Computed values

| Crystal | Space group | Case | Theory | Calculated band gap [eV] | measured |
|---|---|---|---|---|---|
| Y3NbRu4(110) surface | P4/mmm | 9.3 Å slab | HSE06 | 0.00 | - |
| La4Sc | - | thin film exposing the (110) face, slab thickness ca. 8 Å, Miller indices {100} in the underlying cubic lattice, Lu substitution at the outermost La positions | HSE06 | 0.00 | - |
| BaPtGaPbGe | Aem2 | - | HSE06 | 0.00 | - |
| TaNiGa | - | (110) film, about 12 Å thick, with Sn for the outermost Ga | r2SCAN | 0.00 | - |
| Rh2S3 | Pbcn | - | HSE06 | 1.17 | band gap = 0.8 eV (orthorhombic, thermal gap) |
| LaRuIrP2 | I-4m2 | - | r²SCAN+SOC | 0.00 | - |
| InTe | R-3m | isolated sheet, 3 monolayers | HSE06+D3 | 1.33 | InTe (P63/mmc): band gap = 2.1 eV (film, 1 layer, scanning tunnelling spectroscopy) |
| Ti3C(100) surface | Immm | 9.1 Å slab | r2SCAN | 0.00 | - |